Simulation summary

Hg2GeSe4 (I-4, tetragonal); hybrid DFT (HSE06); computed lowest direct bandgap 1.25 eV [measured: band gap = 1.17 eV (powder, UV-vis diffuse reflectance)]
Cs2Mg3SnSb4 (P4_2/mcm, tetragonal); DFT (PBE); computed energy gap 0.17 eV
BiSbTe2Se (R3m, rhombohedral); r2SCAN+D4; V/N 32.4 Å³ per atom
Cs2PdTeO5 (C2/m, monoclinic); DFT (r2SCAN); modulus of rigidity (G) 31 GPa; tensile modulus 80 GPa
NaWO3 (Im-3); DFT (r2SCAN); V/N 11.5 Å³ per atom [measured: NaWO3 (Pm-3m): volume = 11.41 Å³/atom (diffraction)]
Y2CuGaTe4 (R3m, rhombohedral); r2SCAN+rVV10; formation energy per atom -1.05 eV/atom
Tl2PtI6 (P4/mnc, tetragonal); r2SCAN+rVV10; reaction energy for release of solid iodine 0.29 eV per I atom; mass fraction released as I in the first step 37.2 %
K2CS3·2H2O (P1); DFT (r2SCAN); energy above the convex hull of competing phases 61 meV per atom